DFT results

When W2CrFe (space group Fm-3m) (on the lattice of Ta2CrFe) is calculated with WC, the largest spin moment on one atom is 0.001 μB.

We ran r²SCAN on Cs2BaMnBr6 (space group P-3m1) and found that its largest spin moment on one atom is 4.625 μB.

We ran DD-r²SCANH on Ni3V2O8 (space group Cmce) and found that its largest spin moment on one atom is 1.724 μB. Experiment gives it an ordered moment of 2.28 μB (single crystal, for Ni, 0.1 K, single-crystal neutron diffraction).

When Pt7Ni (space group Fm-3m) is calculated with PBEsol, the largest spin moment on one atom is 0.904 μB, the Poisson's ratio (Hill average) is 0.360, the longitudinal speed of sound in a polycrystal is 4.401 km/s, the transverse speed of sound in a polycrystal is 2.059 km/s and the elastic Debye temperature is 282.7 K.